Within B3LYP, CsTa3O6(SeO3)2 (space group P-3m1) (on the r2SCAN structure) is found to have a computed band gap of 4.51 eV. CoF2 (space group P42/mnm) was studied in BLYP, where its spin moment of Co equals 2.53 μB. When CoF2 (P42/mnm) is measured, the ordered moment is 2.57 μB (rutile, powder, for Co, neutron diffraction). Within rVV10, hexagonal HfB2 is found to have a bulk modulus of 251 GPa. As measured, it has a bulk modulus of 282 GPa (powder, radial X-ray diffraction under pressure). the Au-Hf-Al compound Au2HfAl (space group #225) was studied in HSE06, where its formation energy equals -0.52 eV per atom. tetragonal TlS (space group I4/mcm) was studied in SCAN, where its computed least direct gap equals 1.23 eV. In experiments on TlS (α-NaFeO2 type, R-3m), the optical gap is 1.0 eV (normal conditions, approximate, optical absorption). wurtzite-stannite Li2CdGeS4 was studied in HSE06, where its volume equals 21.4 Å³ per atom. In experiments on it, the volume is 21.10 Å³/atom (296 K, diffraction). Zn3P2S8 (space group P-4n2) was studied in revPBE, where its volume equals 23.1 Å³ per atom. Experimentally, Zn3P2S8 (P-4n2) has a volume of 21.31 Å³/atom (diffraction). Within r²SCAN0, Bi7O5F11 (space group C2) (on the r2SCAN structure) (remark: it relaxed far from the starting structure) is found to have a computed band gap of 6.37 eV. Experiment gives it a band gap of 4.05 eV (UV-vis diffuse reflectance).